DFT results

YCu2 (Imma), (100) surface, 8.5 Å film | GGA-PBEsol | work function 3.75 eV
rock-salt tin antimonide | PET-OMat-S (machine-learned potential) | volume 29.5 Å³/atom [experiment: volume = 28.79 Å³/atom (diffraction)]
RbInS2 (I-42d), (110) surface, 7.8 Å film | GGA-PBEsol | ionization potential 4.83 eV
Ru (Fm-3m) | GGA-PBEsol | lattice constant a 3.766 Å | density 12.57 g/cm³ | mean distance to the nearest neighbour 2.663 Å | shortest distance between two atoms 2.663 Å [experiment: Ru (hcp, P63/mmc): density = 12.3 g/cm³ (300 K)]
Zr2TiN3(110) surface (I4/mmm), 6.8 Å film | r²SCAN (remark: doubtful: it includes the strain energy of another functional's geometry) | surface energy 1.48 J/m2
ScGaO3(100) surface (C2/m), 18.8 Å film | GGA-PBEsol | ionization potential 6.48 eV
GaBSb2(11-20) surface (R3m), 8.0 Å film | GGA-PBEsol | mean distance to the nearest neighbour 2.346 Å | distance between the film's outermost nuclei 7.180 Å | shortest distance between two atoms 2.236 Å
B2 ruthenium aluminide(110) surface (Pm-3m), 12.6 Å film | r²SCAN | work function 4.77 eV
In3PAsSb (Cm) | GGA-PBEsol | volume 29.0 Å³/atom
orthorhombic germanium monosulfide, atomically thin sheet, 2 layers | HSE | theoretical band gap 2.30 eV [experiment: GeS (Pnma): band gap = 1.6 eV (nanostructure, 60 layers, absorption edge)]
Hg4ZnSeTe4(11-20) surface (R3m), 6.7 Å film | DFT-LDA | electron affinity 4.23 eV
LiMoC2(11-20) surface (R-3m), 9.2 Å film | DFT-LDA | work function 4.88 eV
ZrTi4N5 (C2/m), Mo substituting for Ti (site 2 of 2), 1 in 12 | GGA-PBEsol | substitution energy 2.87 eV
Ba3SrTa2O9 (P-3m1), neutral V_O center (6-fold site), 30-atom cell, from the pure elements | SevenNet-0+D3(BJ) (machine-learned potential) | formation energy 5.99 eV
Si4Ge3C (P-43m), neutral Ge_C center, 32-atom cell, from the pure elements | r²SCAN | formation energy -1.63 eV
HfTiV2O8 (C222) | GGA-PBE (remark: doubtful: it includes the strain energy of another functional's geometry) | energy of mixing from TiVO4 and HfVO4 in the I-4m2 structure 0.625 meV/atom
SnGe2(11-20) surface (P-3m1), 8.6 Å film, hydrogen-capped | GGA-PBE | distance between the film's outermost nuclei other than H 6.523 Å | shortest distance between two atoms other than H 2.473 Å
TiTaAl6 (P4/mmm), neutral V_Al center (next to 8 Al and 4 Ta), 32-atom cell | GGA-PBEsol | density of states within about 0.4 eV of the Fermi level 0.438 states/eV per atom
titanium dioxide (P3121) | LDA+U | volume 20.2 Å³/atom [experiment: TiO2 (P42/mnm): volume = 10.40 Å³/atom (diffraction)]
potassium hexafluororhodate(IV) (P-3m1), (10-10) surface plane, 14.8 Å film | GGA-PBEsol | magnetic moment 0.11 μB/atom
KHg2, (110) thin film, about 9 Å thick, with Au for the outermost Hg | r²SCAN | work function 3.03 eV
strontium disilicide (P4132), As_Si center, 1 in 16 | DFT-LDA (remark: doubtful: it includes the strain energy of another functional's geometry) | substitution energy -0.09 eV
ZrTiSi4 (Pm) | SCAN | density of states within about 0.4 eV of the Fermi level 0.253 states/eV per atom
TiSSe (P3m1), Sb_Se center (site 2 of 3), 8.33% Sb | GFN1-xTB (tight binding) (remark: doubtful: it relaxed to a cell whose proportions differ from the given one's by over 8%) | density of states within about 0.4 eV of the Fermi level 0.847 states/eV per atom
SnGeSi4O12 (C2) | SevenNet-0 (machine-learned potential) (remark: doubtful: the cell and its end members may not have kept one structure) | energy of mixing from GeSi2O6 and SnSi2O6 in the C2 structure 2.226 meV/atom
rock-salt barium selenide | GGA-PBEsol | formation energy -2.05 eV/atom [experiment: formation enthalpy = -89 kcal/mol (298.15 K)]
Mg2Zn2STe3 (Cm) | GGA-PBEsol | lattice constant a 14.33 Å | lattice constant b 4.261 Å | lattice constant c 7.423 Å | density 4.431 g/cm³ | mean distance to the nearest neighbour 2.529 Å | β of the conventional cell 100.6 °
delta-gallium selenide, atomically thin sheet, 3 layers | r²SCAN+D3(BJ) | theoretical band gap 1.85 eV [experiment: GaSe (P63mc): band gap = 3.5 eV (film, 1 layer, 77 K, scanning tunnelling spectroscopy)]
MnP-type zirconium monotelluride(100) surface (Pnma), 7.4 Å film | GGA-PBE | mean distance to the nearest neighbour 2.846 Å | distance between the film's outermost nuclei 7.830 Å | shortest distance between two atoms 2.818 Å
M'-yttrium tantalate(010) surface (P2/c), 16.6 Å film | DFT-LDA | ionization potential 7.68 eV
Cd5SeTe4(11-20) surface (R3m), 9.2 Å film | bond-order (force field) | surface energy 0.58 J/m2
CdSn2O3 (Cm) | revPBE | theoretical band gap 0.92 eV